## CsCl-type CsBr in #221
GW (G₀W₀@PBE) results
calculated band-gap energy: 6.40 eV
experiment: band gap = 7.3 eV

## NbW$_2$VS$_8$ in #25, +2% uniaxial strain along [100]
PBE+D3(BJ) results
calculated band-gap energy: 0.00 eV

## GeSn$_5$N$_8$ in #216, +3% uniaxial strain along [001]
DFT-PBEsol results
calculated band-gap energy: 0.20 eV

## Zn$_2$SeTe in #115, +2% uniaxial strain along [110], other dimensions held
HSE06@PBE results
calculated band-gap energy: 1.60 eV
experiment: unstrained ZnSe0.5Te0.5 (alloy, F-43m): band gap = 2.12 eV